Calculated properties

| formula | symmetry | case | theory | remark | result | experimental value |
|---|---|---|---|---|---|---|
| ordered In0.6Al0.4P | I-4m2 | - | PBEsol | - | a-axis lattice constant 4.038 Å; unit cell dimension c 28.56 Å; ρ 3.946 g/cm^3; nearest-neighbor distance averaged over all atoms 2.458 Å | - |
| Sc3InN4 | Pmmm | - | r2SCAN+rVV10 | - | incompressibility 210 GPa | - |
| Cu2ZnPbS4 | I-4 | - | PBE | without LO-TO splitting | top zone-centre optical mode 285 1/cm | - |
| La4N2O3 | Pnnm | - | MACE-MPA-0+D3(BJ) (machine-learned potential) | - | formation energy -2.6 eV per atom | - |
| ordered InGa0.5Al0.5S3 | R3 | - | MACE-MPA-0 (machine-learned potential) | - | incompressibility 71 GPa | - |
| Co2Ba3Ge4O14 | C2 | - | PBE+U | - | cell volume per atom 15 Å³/atom | - |
| ordered Ta0.5Nb0.5C | P4/mmm | - | PBE | - | cell volume per atom 11 Å³/atom | - |
| In3PAs2 | P3m1 | - | rSCAN | - | formation energy -0.4 eV per atom | - |
| ordered Y2Hf0.5Zr0.5O5 | Amm2 | (100)-plane biaxial strain: +0.75% | PBE | - | harmonic mean of the directional hole effective masses 1.696 m_0; strain energy per atom 1.421 meV/atom; half-trace of the in-plane stress tensor (compression negative) 2.097 GPa | - |
| Sc2Ag5Al | R-3m | - | PET-OMat-S (machine-learned potential) | - | cell volume per atom 18 Å³/atom | - |
| Zn2Cd3BeS6 | P3m1 | - | HSE06@PBE | - | calculated Eg (direct) 2.483 eV | - |
| TiSrO3 | R3m | lattice fixed to that of BaTiO3 | HSE06 | - | calculated bandgap 3.9 eV | unstrained TiSrO3 (perovskite, Pm-3m): band gap 3.25 eV (indirect) |
| AlGaInP3 | Imm2 | (001)-plane biaxial strain: +2% | PBE+D3(BJ) | - | cell volume per atom 22 Å³/atom | - |
| ordered Ge0.2Si0.8C | Cm | - | r2SCAN | - | a-axis lattice constant 16.57 Å; lattice parameter b 3.076 Å; unit cell dimension c 4.469 Å; ρ 3.709 g/cm^3; nearest-neighbor distance averaged over all atoms 1.819 Å; lattice angle β of the conventional cell 105.6 deg | - |
| In3Ga2ScN6 | Cm | - | HSE06 | - | calculated Eg (direct) 1.927 eV | - |
| ordered ZnSn0.5Ge0.5N2 | Pc | - | PBEsol+D3 | - | calculated bandgap 0.6 eV | - |
| Ga2Mn2Bi2O9 | Pbam | - | r2SCAN | - | net spin moment 0.0 μB per atom | - |
| PtMn2In6O8 | Fm-3m | - | PBE+U | - | largest on-site spin moment 4.550 μB | - |
| ordered Ta0.5Nb0.5Co2 | F-43m | - | SCAN | doubtful: it includes the strain energy of another functional's geometry | formation energy -0.1 eV per atom | - |
| Zn2SnCdO4 | Imm2 | external pressure of 7.5 GPa | PBE+D3(BJ) | - | calculated bandgap 0.0 eV | - |
| Mg3SSeTe | P3m1 | - | r2SCAN | - | incompressibility 47 GPa | - |
| cubic Laves phase SrPd2 | Fd-3m | - | AM05 | - | density of electronic states g(E) within roughly 0.2 eV on either side of the Fermi level 0.441 states/eV per atom; polycrystalline shear modulus in the Voigt-Reuss-Hill approximation 38.73 GPa; Hill-averaged Young's modulus 102.5 GPa; C11 134.6 GPa; C12 78.09 GPa; C44 47.86 GPa | - |
| γ-Ge3N4 | - | - | PBE | without LO-TO splitting | top zone-centre optical mode 795 1/cm | highest zone-centre phonon 856 cm⁻¹ (powder, Raman spectroscopy) |
| PdTe2 | P-3m1 | at 6 GPa | PBEsol | - | lowest optical phonon frequency at Γ (imaginary shown as negative) 86.52 1/cm | - |
| PbSn2Ca | P4/mmm | - | PET-OMat-S (machine-learned potential) | - | polycrystalline shear modulus in the Voigt-Reuss-Hill approximation 19.02 GPa; Hill-averaged Young's modulus 49.59 GPa; C11 62.20 GPa; C12 29.23 GPa; C13 32.76 GPa; C33 64.68 GPa | - |
| beta-Si3N4 | - | (10-10)-plane biaxial strain: +1% | PBEsol | - | unit cell dimension c 2.948 Å; ρ 3.113 g/cm^3; nearest-neighbor distance averaged over all atoms 1.746 Å; smallest first-neighbour distance of silicon 1.740 Å; longest Si bond length in the first coordination shell 1.757 Å; out-of-plane strain normal to (10-10) -0.759 % | unstrained Si3N4 (β (hP14), P63/m): a = 7.608, c = 2.911 Å; unstrained Si3N4 (β, P63/m): density 3170 kg/m³ |
| Ga6Mn | Cmcm | - | AM05 | - | density of electronic states g(E) within roughly 0.4 eV on either side of the Fermi level 0.339 states/eV per atom | - |
| Ag5Ba | P6/mmm | - | PBE | - | cell volume per atom 25 Å³/atom | volume 22.42 Å³/atom (diffraction) |
| Pb2KPCl2 | P-6m2 | - | PBEsol | - | calculated Eg (direct) 0.487 eV | - |
| AlGa2AsSb2 | P3m1 | - | LDA | - | electron band mass 0.05 m_0 | - |
| ZrWGe2 | Immm | - | WC | - | density of electronic states g(E) within roughly 0.2 eV on either side of the Fermi level 0.525 states/eV per atom; average vF 5.775 10⁵ m/s | - |
| MoGeSi | P4/mmm | - | SevenNet-l3i5 (machine-learned potential) | without LO-TO splitting | top zone-centre optical mode 412 1/cm | - |